Simulation summary

crystal	space group	case	functional	formation enthalpy [eV/atom]	experimental value
rhombohedral LiSrN	R3m, rhombohedral	-	r²SCAN+rVV10	-0.55	-
monoclinic K3CuAg2As2	C2/m, monoclinic	-	DFT (r2SCAN)	-0.43	-
tetragonal Tl2In	I4/mmm, tetragonal	-	DFT (r2SCAN)	0.01	-
cubic Tl2IBr	Fm-3m, cubic	-	rev-vdW-DF2	-0.73	-
monoclinic NaAuS2	C2/m, monoclinic	-	r²SCAN+rVV10	-0.58	-
orthorhombic YAlSn	Cmcm, orthorhombic	-	DFT (r2SCAN)	-0.56	-
cubic TlReO4	P213, cubic	non-spin-polarized	DFT (r2SCAN)	-1.64	-
NaMgAs	P4/nmm	-	r²SCAN+rVV10	-0.78	-
orthorhombic Y2NbN3	Immm, orthorhombic	-	DFT (r2SCAN)	-1.64	-
monoclinic ThBr2Cl2	C2/m, monoclinic	-	r²SCAN+rVV10	-2.24	-
cubic Cs2AcIO6	Fm-3m, cubic	-	hybrid DFT (HSE06)	-1.60	-
K3PdH3	P4/mmm	-	r²SCAN+rVV10	-0.30	-
tetragonal CdZn(SeCN)4	I-4, tetragonal	-	DFT (r2SCAN)	0.11	-
cubic USi3	Pm-3m, cubic	-	DFT (r2SCAN)	-0.31	formation enthalpy = -132.2 kJ/mol, or -0.3425 eV/atom (direct-reaction calorimetry)
rhombohedral Ca2AsCl	R-3m, rhombohedral	-	r²SCAN+rVV10	-1.95	-
K2Dy3O(BO3)3	Cm	-	DFT (r2SCAN)	-3.07	-